Calculated properties

Ru2CoCuAl2 in P4/mmm, (101) surface, 8.3 Å film by r²SCAN+rVV10 -> surface energy 2.86 J/m²
HgMgSe2(110) surface in I-42d, No. 122, d_slab = 10.6 Å by LAK (remark: doubtful: it includes the strain energy of another functional's geometry) -> surface energy 0.38 J/m²
La2AsSe in I41/amd, No. 141 by DFT (r2SCAN) -> length of lattice vector a 6.148 angstrom, lattice parameter c 12.32 angstrom
ZnIr9V2 in P4/mmm, No. 123, vanadium-site Cr, substitution level 1/8 by hybrid DFT (HSE06) -> DOS near E_F (about ±0.4 eV) 0.532 states/eV per atom
WYN3(100) surface in Ama2, No. 40, d_slab = 5.6 Å by DFT (r2SCAN) -> electron affinity 2.48 eV
GaInN2 in Pm, No. 6, In-site Pb (site 2 of 3), substitution level 1/6 by PET-MAD-S 1.6 (machine-learned potential) -> substitution energy E_sub 1.88 eV
ZrCl in P-3m1, No. 164, sheet, 3 ML by DFT (LDA) -> DOS near E_F (about ±0.2 eV) 0.563 states/eV per atom
Ag3Te(0001) surface in P63/mmc, No. 194, d_slab = 9.5 Å by HISS -> calculated electronic band gap 0.00 eV
LiZrRhSn in F-43m, Co substituting for Rh, 1 in 8 by DFT-PBEsol -> calculated largest energy gap near the Fermi level 1.170 eV, calculated gap between the highest occupied and lowest unoccupied levels 1.170 eV
Lu2SeS in P4/mmm, No. 123 by DFT (r2SCAN) -> bulk modulus B_0 101 GPa
Sn5MgTe6(010) surface in C2/m, No. 12, d_slab = 19.8 Å by vdW-DF3-opt1 -> ionization energy 4.72 eV
Ti3Nb2HfC6 in C2/m, No. 12, neutral C-site vacancy (site 2 of 2), 36 atoms/cell by DFT-PBEsol -> DOS near E_F (about ±0.4 eV) 0.263 states/eV per atom
Ag6TiZr2Hf3 in Cmm2, No. 35 by MS-PBEl -> enthalpy of formation -0.15 eV per atom
Cd4Ba4P4BrCl3 in R3m, No. 160 by PET-MAD-S 1.6+D3(BJ) (machine-learned potential) -> enthalpy of formation -1.39 eV per atom
Pd6Ca2Sb(110) surface in C2/m, No. 12, d_slab = 9.7 Å by DFT-PBEsol -> work function 3.40 eV
GaCoSc2 in P4/mmm, No. 123, Co-site Rh, substitution level 1/8 by PBEsol+DMFT -> largest long-lived d-shell local moment in the paramagnetic state 0.517 μB, maximum instantaneous local moment of a d shell 1.505 μB
Ba4Cu3O6Se in Im-3m, neutral O interstitial, 28-atom cell, from the pure elements by DFT (LDA) -> formation enthalpy -1.18 eV
hexagonal NbSi2 by DFT (r2SCAN) -> DOS near E_F (about ±0.2 eV) 0.351 states/eV per atom
MgZn2O3 in P-3m1, (11-20) surface, 9.0 Å film by HISS -> ionization energy 6.31 eV
Ni2MgO4 in I41/amd, No. 141, Mg-site Ca, substitution level 1/4 by hybrid DFT (HSE06) -> calculated largest energy gap near the Fermi level 1.692 eV, calculated gap between the highest occupied and lowest unoccupied levels 1.692 eV, total spin magnetic moment of the cell 8 μB, highest spin moment of any atom 0.921 μB
FeAgO2(001) surface in C2/c, No. 15, d_slab = 7.4 Å by CHGNet 0.3.0 (machine-learned potential) -> surface energy 0.38 J/m²
Sr2SiS4 in Ama2, neutral Si vacancy, 28-atom cell, from the pure elements by DFT-PBEsol -> formation enthalpy 4.47 eV
Mg3Cd3Se4Te2 in P1, neutral Cd vacancy (site 2 of 3), 24-atom cell by vdW-DF2 (remark: doubtful: the moment doesn't fit the electron count, so bands are partly filled on this k-mesh) -> calculated largest energy gap near the Fermi level 1.440 eV, calculated gap between the highest occupied and lowest unoccupied levels 0.000 eV
BeNaSb in P4/nmm, No. 129 by DFT (r2SCAN) -> calculated electronic band gap 0.71 eV
LiTl in Pm-3m, (110) surface, 12.1 Å film by HISS (remark: doubtful) -> DOS near E_F (about ±0.2 eV) 0.311 states/eV per atom
Au2Sc2Ba2TeSe5 in Pm, No. 6 by hybrid DFT (HSE06) -> volumetric mass density 6.575 g/cm³, average nearest-neighbor distance 2.785 angstrom, length of lattice vector a 8.581 angstrom, b-axis length 4.160 angstrom, lattice parameter c 9.458 angstrom, angle β between the conventional lattice vectors a and c 106.6 °
Pb2SeTe(11-20) surface in R3m, No. 160, d_slab = 4.3 Å by DFT (r2SCAN) -> calculated electronic band gap 1.37 eV; vs observed: bulk PbSe0.5Te0.5 (alloy, Fm-3m): band gap = 0.3 eV (300 K, optical gap)
La4YSe5 in I4/m, (001) surface, 6.0 Å film by DFT (LDA) -> DOS near E_F (about ±0.2 eV) 0.428 states/eV per atom
FrLi2P in Pmmn by DFT (r2SCAN) -> enthalpy of formation -0.63 eV per atom
Ga2CoZr(010) surface in Cmcm, No. 63, d_slab = 9.4 Å by DFT (LDA) -> DOS near E_F (about ±0.2 eV) 0.773 states/eV per atom
Cr3Si-type V3Ge, Ge-site Sb, substitution level 1/8 by hybrid DFT (HSE06) -> substitution energy E_sub 0.35 eV
PdCo3 in P4/mmm, No. 123, neutral Pd-site vacancy, 32 atoms/cell by DFT-PBEsol -> DOS near E_F (about ±0.4 eV) 1.150 states/eV per atom, electron spin polarization in an energy window around E_F -69.12 %, total spin magnetic moment of the cell 43.7 μB, highest spin moment of any atom 1.829 μB